Calculated properties

When Na2RuP (#129) is calculated with DFT-r2SCAN, the shear modulus is 23 GPa and the modulus of elasticity in tension is 55 GPa.
When KNiF3 (Pm-3m) is measured, the shear modulus is 45.6 GPa (VRH average of elastic constants of Rousseau et al.). We ran DFT-r2SCAN on perovskite KNiF3 (Pm-3m) and found that its shear modulus is 46 GPa and its modulus of elasticity in tension is 116 GPa.
We ran DFT-r2SCAN on V3PdC (#221) and found that its shear modulus is 121.5 GPa and its modulus of elasticity in tension is 305 GPa.
We ran DFT-r2SCAN on YRhSi3 (#107) and found that its shear modulus is 60 GPa and its modulus of elasticity in tension is 155 GPa.
We ran DFT-r2SCAN on Rh3Te8 (#148) and found that its shear modulus is 46.5 GPa and its modulus of elasticity in tension is 113 GPa.
We ran DFT-r2SCAN on Re3PdSi4 (R3) and found that its shear modulus is 92 GPa and its modulus of elasticity in tension is 243 GPa.
We ran DFT-r2SCAN on Li2YbSn (#225) and found that its shear modulus is 32.1 GPa and its modulus of elasticity in tension is 76 GPa.
When CuTaS3 (#11) is calculated with DFT-r2SCAN, the shear modulus is 22 GPa and the modulus of elasticity in tension is 54 GPa.
When ordered Cd0.5Zn0.5S (#122) is calculated with r2SCAN+rVV10, the shear modulus is 24 GPa and the modulus of elasticity in tension is 65 GPa.
When TlGaAlF7 (#12) is calculated with r2SCAN+rVV10, the shear modulus is 36 GPa and the modulus of elasticity in tension is 87 GPa.
We ran DFT-r2SCAN on ordered Hf0.5Zr0.5O (#174) and found that its shear modulus is 134 GPa and its modulus of elasticity in tension is 334 GPa.
We ran DFT-r2SCAN on NaBaTa2O6 (#194) and found that its shear modulus is 72 GPa and its modulus of elasticity in tension is 188 GPa.